At the DFT (LDA) level, tetragonal Ti2CaBaO6 [P4/mmm] shows a calculated minimum direct energy gap of 2.058 eV. According to B3PW91, 2H-WSe2 has a calculated minimum direct energy gap of 2.597 eV. Experimentally, it has a smallest direct gap of 1.62 eV (300 K, piezoreflectance). According to DFT-HSE06, tetragonal NbPb2ScO6 [P4/mmm] (at the lattice parameters of LuPb2NbO6) has a calculated minimum direct energy gap of 2.510 eV. Experiment gives unstrained NbPb2ScO6 (alloy, Pm-3m) a band gap of 3.2 eV (optical absorption edge). At the HSEsol level, wurtzite InN [P63mc] shows a calculated minimum direct energy gap of 0.684 eV. When InN (P63mc) is measured, the band gap is 0.7 eV (300 K, direct). At the r2SCAN0 level, Lu3Sb5O12 [I-43m] (on the lattice of Eu3Sb5O12) shows a calculated minimum direct energy gap of 5.319 eV. According to DFT-HSE06, sinoite (Si2N2O) ((001) biaxial strain, ε = -2.4%) has a calculated minimum direct energy gap of 6.933 eV. At the HSE06@PBE level, pyrochlore Y2Ge2O7 (uniaxially strained by +1.2% along [111]) shows a calculated minimum direct energy gap of 5.104 eV. At the DFT-HSE06 level, rhombohedral Ta4Ag2O11 [R-3c] shows a calculated minimum direct energy gap of 4.183 eV. Experimentally, it has a band gap of 3.9 eV (powder). According to HSE06@PBE, monoclinic BiSbSeTe2 [C2/m] has a calculated minimum direct energy gap of 0.396 eV. At the HSE06@PBE level, Cd2SSe [P-4m2] (-1.2% biaxial strain in the (001) plane) shows a calculated minimum direct energy gap of 1.505 eV. At the DFT-PBE level, cubic TiHfSrBaO6 [F-43m] shows a calculated minimum direct energy gap of 2.480 eV. At the B3LYP level, hexagonal MgS [P63mc] ((0001) biaxial strain, ε = -2%) shows a calculated minimum direct energy gap of 5.072 eV. According to HSE06@PBE, monoclinic Li3NaC2O6 [C2/m] (P = 8 GPa) has a calculated minimum direct energy gap of 6.713 eV. According to HSE06@PBE, monoclinic WSnO5 [Cc] (P = 6 GPa) has a calculated minimum direct energy gap of 3.446 eV. At the DFT-PBE level, rhombohedral Pb4GeSeTe4 [R3m] shows a calculated minimum direct energy gap of 0.387 eV. At the revPBE+D3(BJ) level, monoclinic SiO2 [C2] shows a calculated minimum direct energy gap of 6.892 eV. Experimentally, SiO2 (P42/mnm) has an optical gap of 8.75 eV (single crystal, 290 K, optical absorption threshold). According to rSCAN, orthorhombic SbNbCl8 [Cmmm] has a calculated minimum direct energy gap of 0.933 eV. At the HSE06@PBE level, rhombohedral TaLi7O6 [R3] (+4.5% uniaxial deformation along [0001], cell otherwise fixed) shows a calculated minimum direct energy gap of 6.649 eV. According to DFT-PBEsol, trigonal Al2GaN3 [P3m1] (+3% equibiaxial strain in (0001), other strain components zero) has a calculated minimum direct energy gap of 2.421 eV. As measured, Al2GaN3 (alloy, P63mc) has a band gap of 4.87 eV (film, optical transmittance and reflectance). At the DFT-PBEsol level, trigonal CdMgSSe [P3m1] (+3.6% uniaxial deformation along [11-20], cell otherwise fixed) shows a calculated minimum direct energy gap of 1.458 eV. According to HSE03, tetragonal SnTiS4 [I-4] (uniaxially strained by +1.5% along [001]) has a calculated minimum direct energy gap of 1.942 eV. According to HSE06@PBE, orthorhombic SbNbO4 [Pnna] has a calculated minimum direct energy gap of 3.945 eV. Measurements on SbNbO4 (Pna21) find a band gap of 3.1 eV (powder, diffuse reflectance). According to DFT-PBE, tetragonal Sn3HfO8 [P-4m2] (at the lattice parameters of HfZr3O8) has a calculated minimum direct energy gap of 1.335 eV. According to DFT-r2SCAN, galena (PbS) [Fm-3m] (at 2 GPa) has a calculated minimum direct energy gap of 0.580 eV. Experiment gives PbS (rocksalt, Fm-3m) at ambient pressure a smallest direct gap of 0.41 eV (300 K, direct). According to PBE+D3(BJ)+SOC, CdI2-type MgI2 [P-3m1] has a calculated minimum direct energy gap of 3.600 eV. According to MS2, hexagonal Al2Se3 [P61] (P = 2 GPa) has a calculated minimum direct energy gap of 2.934 eV. Experiment gives Al2Se3 (defect wurtzite, P63mc) at ambient pressure a band gap of 3.1 eV (300 K). At the GLLB-SC level, monoclinic ordered Ge0.5Si2.5N4 [Pm] ((001) biaxial strain, ε = +1.5%) shows a calculated minimum direct energy gap of 6.043 eV. According to DFT-PBEsol, cubic TiZrSr2O6 [Fm-3m] (uniaxially strained by +3% along [111]) has a calculated minimum direct energy gap of 2.337 eV. According to r2SCAN0, trigonal TiSi3C4 [P3m1] (P = 4.5 GPa) has a calculated minimum direct energy gap of 3.189 eV. According to DFT-PBEsol, rhombohedral Zn4CdS4Se [R3m] has a calculated minimum direct energy gap of 1.396 eV. According to DFT-HSE06, Li5TaO5 [C2/m] (-1.6% uniaxial strain along [100]) has a calculated minimum direct energy gap of 5.359 eV. According to DFT-r2SCAN, rhombohedral Na3SbSeS3 [R3m] ((0001) biaxial strain, ε = -2.25%) has a calculated minimum direct energy gap of 2.131 eV.